Li₂RuCl₆ [R-3] was studied in r²SCAN+D3(BJ), where its mass per unit volume equals 2.930 g/cm3, its mean distance to the closest neighbouring atom equals 2.375 Å, its a equals 6.145 Å, its cell length c equals 17.04 Å and its mean distance between the ruthenium site and the 6 closest atoms equals 2.337 Å.
Within PBEsol, InAlGaP₃ [Cc] is found to have a relative permittivity εr (electronic contribution, averaged over directions) of 9.964 and an orientationally averaged refractive index in the long-wavelength limit of 3.156.
Zr₂ZnSi [P4/mmm] was studied in PBEsol, where its C44 equals 74.97 GPa, its Drude plasma energy ħω_p averaged over directions equals 5.152 eV, its free-carrier plasma energy in the ab plane equals 5.764 eV, its c-axis unscreened plasma energy equals 3.631 eV, its bulk resistivity × MFP, directional mean equals 9.420 10⁻¹⁶ Ω m² and its ρλ figure of merit for basal-plane transport equals 7.380 10⁻¹⁶ Ω m².
V₆GeAs [Pm-3] was studied in PET-OMat-S (machine-learned potential), where its V/N equals 13.4 A^3/atom.
Within PET-OMAD-S (machine-learned potential), ScGaAl [P-6m2] is found to have an enthalpy of formation of -0.55 eV per atom.
Cd₂SrWO₆ [C2/m] was studied in PBEsol (remark: doubtful: two programs disagree under PBEsol), where its static dielectric constant κ equals 63.2.
Within GFN1-xTB (tight binding), Al₃P₂As [P3m1] (remark: without LO-TO splitting) is found to have a top zone-centre optical mode of 414 cm-1.
Pb₂CaMoO₆ [C2/m] was studied in SevenNet-0+D3(BJ) (machine-learned potential), where its bulk modulus B equals 100 GPa.
Experiment gives unstrained Li2O (Fm-3m) a volume of 8.18 Å³/atom (diffraction). Within PBEsol, alpha-lithia ((110) in-plane biaxial strain of -3%) is found to have a V/N of 7.7 A^3/atom.
MgZr₄Ag [P4/mmm] was studied in r2SCAN, where its mean density of states in a window of roughly ±0.2 eV centred on EF equals 0.831 states/eV per atom, its Drude plasma energy ħω_p averaged over directions equals 3.333 eV, its free-carrier plasma energy in the ab plane equals 3.223 eV, its c-axis unscreened plasma energy equals 3.541 eV, its bulk resistivity × MFP, directional mean equals 18.49 10⁻¹⁶ Ω m² and its ρλ figure of merit for basal-plane transport equals 18.78 10⁻¹⁶ Ω m².
In the lab, MgZn3O4 (alloy, P63mc) shows a band gap of 3.83 eV (film, optical absorption). MgZn3O4 [P-43m] (-1.5% uniaxial strain along [001]) was studied in HSE06, where its theoretical smallest direct gap equals 3.014 eV.
In the lab, MgSiN2 (Pna21) at ambient pressure shows a band gap of 5.6 eV (X-ray emission and absorption). Within evGW0@PBEsol, chalcopyrite magnesium silicon nitride (pressurized to 20 GPa) is found to have a theoretical bandgap of 5.17 eV.
Pb₅S₂Se₃ [R3m] was studied in r2SCAN, where its directional harmonic mean hole mass ⟨1/mh*⟩⁻¹ equals 0.692 m_e.
Within r2SCAN, Cs₃KPb₄O₆ [R3] is found to have a mass per unit volume of 6.206 g/cm3, a mean distance to the closest neighbouring atom of 2.430 Å, an a of 12.71 Å, a cell length c of 7.824 Å, an average nearest-neighbor distance around K (CN = 6) of 2.976 Å and an average nearest-neighbor distance around Cs (CN = 6) of 3.164 Å.
MgHfRh₄Zn₂ [P4/mmm] was studied in GAM, where its mean density of states in a window of roughly ±0.2 eV centred on EF equals 0.397 states/eV per atom.
silver zinc phosphate [I-4] ((001) in-plane biaxial strain of +0.8%) was studied in MS0, where its E_strained − E_unstrained equals 0.338 meV per atom and its average in-plane stress (tensile positive) equals 0.556 GPa.
K₂Tl₃InCl₆ [C2] was studied in LDA, where its theoretical smallest direct gap equals 2.602 eV.
MgCdSnSeS2 [Cm] was studied in PBEsol, where its enthalpy of formation equals -0.77 eV per atom.
Rb2Ca2SbBi [P4mm] (-1.5% uniaxial strain along [100]) was studied in PBEsol, where its E_strained − E_unstrained equals 0.898 meV per atom and its uniaxial tensile stress (negative in compression) equals -0.471 GPa.
Within SevenNet-l3i5 (machine-learned potential), LaCuAuAg [R3m] is found to have a min. optical phonon freq. at Γ (imag. as negative) of 62.84 cm-1.
Within r²SCAN+D3(BJ), Cu₂AgSn₂ [P-3m1] is found to have a theoretical bandgap of 0.00 eV.
Ni5Sn [Cmmm] was studied in r2SCAN (remark: without LO-TO splitting), where its top zone-centre optical mode equals 268 cm-1.
Within r2SCAN, indium bismuthide [P4/nmm] (+2.25% [100]/[001] shear strain) (remark: doubtful: it relaxed to a cell whose proportions differ from the given one's by over 8%) is found to have a min. optical phonon freq. at Γ (imag. as negative) of 40.97 cm-1.
Zr₂Rh₂AsP [P-4m2] was studied in r2SCAN, where its directional harmonic mean hole mass ⟨1/mh*⟩⁻¹ equals 0.343 m_e.